DFT results

rev-vdW-DF2 run on In₂Ga₂Se₃Te (P3m1, #156) finished: ΔE_f = -0.4 eV per atom
DFT (PBEsol) run on Ge₄S₂SeTe (Cm, #8), [001] axis strained uniaxially by +1.5% finished: total energy per atom referenced to zero strain = 0.975 meV/atom, uniaxial normal stress (compression negative) = 0.986 GPa
DFT (LDA) run on GeSiO₄ (C2, #5), +0.8% equibiaxial strain in (001) (remark: doubtful) finished: hole effective mass (harmonic mean over directions) = 3.131 m₀
PET-OMat-S (machine-learned potential) run on MnFeNi₆ (P4/mmm, #123), +1.5% equibiaxial strain in (100) finished: mean atomic volume = 11 Å³/atom
DFT (r2SCAN) run on CoPtCu (P3m1, #156) (remark: not the ground state) finished: D(E) averaged from about 0.4 eV below to about 0.4 eV above E_F = 0.725 states/eV per atom, max. atomic spin moment m_s = 2.089 μB
hybrid DFT (HSE06) run on Sr2PbTiO6 (P4/mmm) finished: calculated lowest direct band-gap energy E_dir = 2.332 eV
SCAN run on PbSnAsF (Amm2), on the lattice of PbSnPF finished: D(E) averaged from about 0.2 eV below to about 0.2 eV above E_F = 0.323 states/eV per atom, Fermi velocity averaged over the Fermi surface = 5.601 10⁵ m/s
GLLB-SC run on YInTe₂Cl₂, two-dimensional structure finished: average electron effective mass = 0.88 m₀
GFN1-xTB (tight binding) run on ZrSi₅N₈ (I4̄, #82), -1.5% equibiaxial strain in (001) finished: total energy per atom referenced to zero strain = 3.444 meV/atom, average in-plane stress (σ_xx + σ_yy)/2 (tensile > 0) = -3.354 GPa
GW (G0W0 from PBE) run on MgSnN2 (I-42d) finished: calculated lowest direct band-gap energy E_dir = 1.884 eV; vs observed: MgSnN2 (alloy, Fm-3m): band gap = 2.3 eV
DFT (LDA) run on InBN₂ (Pmmn, #59) finished: average electron effective mass = 0.25 m₀
DFT (LDA) run on Os₂P₂NI (Pc, #7) finished: mean atomic volume = 15 Å³/atom
B3LYP run on SrCaF₄ (R3̄m, #166), (0001) in-plane biaxial strain of +3%, no out-of-plane cell relaxation finished: calculated E_g = 9.0 eV
DFT (PBEsol) run on GeSi2N4 (Pm), at 15 GPa finished: distance from N to its farthest first-shell neighbor = 1.815 Å, relative change in volume ΔV/V_0 = -6.073 %
DFT (PBE) run on Mn6SnGeC2 (P4/mmm), +3% uniaxial strain along [001] finished: mean atomic volume = 12 Å³/atom
bond-order (force field) run on Cd₂SeTe (R3m, #160), +1.5% equibiaxial strain in (0001) finished: total energy per atom referenced to zero strain = 3.624 meV/atom, average in-plane stress (σ_xx + σ_yy)/2 (tensile > 0) = 1.213 GPa
DFT (PBEsol) run on half-Heusler MgCuSb (F4̄3m, #216), -0.75% equibiaxial strain in (001) (remark: without LO-TO splitting) finished: highest Γ-point phonon frequency = 224 cm-1
DFT (PBEsol) run on Heusler VMn2Al (Fm-3m) (remark: doubtful) finished: ΔE_f = -0.3 eV per atom
r²SCAN+D3(BJ) run on W₂Hf₂S₇Se (Pm, #6) finished: mean atomic volume = 20 Å³/atom
DFT (PBEsol) run on skutterudite LaRu₄P₁₂, [001] axis strained uniaxially by -0.5% finished: D(E) averaged from about 0.4 eV below to about 0.4 eV above E_F = 0.204 states/eV per atom, total energy per atom referenced to zero strain = 0.303 meV/atom, uniaxial normal stress (compression negative) = -1.296 GPa
DFT (PBE) run on NiTi2 (Fm-3m) finished: frequency of the lowest Γ-point optical mode (negative values denote imaginary frequencies) = 218.6 cm-1
DFT (PBEsol) run on MnTa₂W₂Cr (C2/m, #12) (remark: without LO-TO splitting) finished: highest Γ-point phonon frequency = 362 cm-1
DFT (PBE) run on CaMnPb₂ (I4̄m2, #119), (001) in-plane biaxial strain of +2%, no out-of-plane cell relaxation finished: net magnetic moment μ = 0.0 Bohr magnetons per atom
DFT (r2SCAN) run on Ba₄PbHf₅O₁₅ (P4/mmm, #123) finished: average electron effective mass = 1.01 m₀